First-principles data

At the HSE06 level, trigonal SrGe$_2$Te$_3$ in #164 shows an average volume per atom of 30.2 Å3/atom.

At the r2SCAN+D4 level, monoclinic Cd$_3$SbCl$_3$ in #6 shows an average volume per atom of 32.5 Å3/atom.

At the PET-OMat-S (machine-learned potential) level, cubic Ba$_2$CdSeO$_6$ in #225 shows an average volume per atom of 14.3 Å3/atom.

At the EAM (force field) level, orthorhombic PtCo$_3$Al in #44 (remark: doubtful: it relaxed to a cell whose proportions differ from the given one's by over 8%) shows an average volume per atom of 12.7 Å3/atom.

At the r2SCAN+D3(BJ) level, monoclinic C$_{22}$H$_{12}$S$_2$ in #4 (at a pressure of 2 GPa) shows an average volume per atom of 9.2 Å3/atom. Measurements on C22H12S2 (P21) at ambient pressure find a volume of 10.66 Å³/atom (293 K, diffraction).

According to PBEsol, monoclinic Pb$_2$CdSnTe$_4$ in #10 has an average volume per atom of 31.1 Å3/atom.

According to r2SCAN+D4, tetragonal CHN in #107 has an average volume per atom of 12.7 Å3/atom.

At the MACE-MPA-0 (machine-learned potential) level, rhombohedral YSc$_4$N$_5$ in #166 (+1% [1$\bar{1}$00] uniaxial strain) shows an average volume per atom of 12.3 Å3/atom.

At the PBEsol level, trigonal BeCdHgTe$_3$ in #156 shows an average volume per atom of 30.2 Å3/atom.

According to rev-vdW-DF2, rhombohedral bismuth selenide in #166 (-1.5% [1$\bar{1}$00] uniaxial strain) has an average volume per atom of 28.8 Å3/atom. Experiment gives unstrained Bi2Se3 (R-3m) a volume of 28.38 Å³/atom (diffraction).

At the r2SCAN level, InLaPd2 in R-3m shows an average volume per atom of 22.4 Å3/atom. Measurements on InLaPd2 (P63/mmc) find a volume of 21.84 Å³/atom (293 K, diffraction).

According to TM, cubic manganese aluminum in #221 (+1.5% [111] uniaxial strain) has an average volume per atom of 12.5 Å3/atom.

At the SevenNet-l3i5 (machine-learned potential) level, trigonal Cs$_2$YScO$_4$ in #164 shows an average volume per atom of 17.7 Å3/atom.

According to r2SCAN, monoclinic Zn$_2$Si$_2$PSb$_2$As in #5 (biaxial ε$_∥$ = +4.5%, (001) plane) has an average volume per atom of 25.0 Å3/atom.

According to HSE06, MnNiSi in P63/mmc (at 6 GPa) (remark: doubtful) has an average volume per atom of 12.0 Å3/atom.

According to PBEsol, rhombohedral ordered Al$_{0.5}$Ga$_{0.5}$ in #166 has an average volume per atom of 16.8 Å3/atom.

According to PBEsol, tetragonal AuAg in #129 has an average volume per atom of 16.9 Å3/atom.

At the HSE06 level, hcp Al in P63/mmc (remark: doubtful: the k-mesh, or the interpolation on it, may be too coarse) shows an average volume per atom of 16.4 Å3/atom. When Al (Fm-3m) is measured, the volume is 16.60 Å³/atom (diffraction).

At the r2SCAN level, tetragonal Hg$_8$Ag in #139 shows an average volume per atom of 24.5 Å3/atom.

According to SevenNet-l3i5 (machine-learned potential), Sr6SnSiO2 in P4/mmm has an average volume per atom of 27.0 Å3/atom.

According to r2SCAN, trigonal PdAu$_3$Ga$_6$ in #156 (at a pressure of 8 GPa) has an average volume per atom of 17.1 Å3/atom.

According to PET-MAD-S 1.6 (machine-learned potential), orthorhombic ordered ScTe$_{0.75}$Se$_{0.25}$ in #65 (+2.4% [100] uniaxial strain) has an average volume per atom of 24.3 Å3/atom.

According to PET-OMat-S+D3(BJ) (machine-learned potential), octafluoronaphthalene (C$_{10}$F$_8$) (+2.4% [010] uniaxial strain) has an average volume per atom of 13.1 Å3/atom. When unstrained C10F8 (P21/c) is measured, the volume is 11.76 Å³/atom (100 K, diffraction).

According to PET-MAD-S 1.6 (machine-learned potential), tetragonal In$_4$B$_2$Sb$_3$As$_3$ in #115 has an average volume per atom of 25.6 Å3/atom.